tetragonal Ta3Ni (P4/mmm)
functional: HSE06
formation energy: 0.00 eV/atom

Ca3HfZr2Bi6 (C2/m)
functional: r2SCAN+SOC
density of states within about 0.4 eV of the Fermi level: 0.311 states/eV per atom

L10 VPt
functional: HSE06
volume: 13.8 Å³/atom
observed: volume = 14.08 Å³/atom (diffraction)

cubic LiNbPtHg (F-43m)
functional: PET-OMat-S (machine-learned potential)
bulk modulus: 141 GPa

hexagonal Pt2B (P63/mmc)
functional: r2SCAN
resistivity times mean free path, ρλ (along c): 9.807 10⁻¹⁶ Ω m²
energy relative to the Pnnm structure: 90.90 meV/atom

trigonal TaMoS3Te (P3m1)
functional: rev-vdW-DF2
remark: without LO-TO splitting
highest zone-center phonon: 388 cm-1

tetragonal BaLaCuO4 (I4mm), ε_biax = +3% in the (001) plane, all other strains zero
functional: PBEsol
lowest optical phonon at the zone centre (negative if imaginary): 63.93 cm⁻¹

delafossite silver aluminate (R-3m), at 12 GPa
functional: PBEsol
remark: without LO-TO splitting
highest zone-center phonon: 750 cm-1
observed: AgAlO2 (3-layer polytype, R-3m) at ambient pressure: highest zone-centre phonon = 711 cm⁻¹ (powder, Raman)

tetragonal Mn2CoGa (P4mm)
functional: MACE-MPA-0 (machine-learned potential)
remark: without LO-TO splitting
highest zone-center phonon: 209 cm-1

monoclinic ordered Cs0.5K1.5AuAs (Pm)
functional: TASK
remark: doubtful
hole mass (harmonic mean over directions): 2.899 m_e

trigonal ScInPbI6 (P312)
functional: HSE06
formation energy: -1.08 eV/atom

monoclinic Cs2SrCd2S4 (C2/m)
functional: HSE06
calculated smallest direct gap: 2.934 eV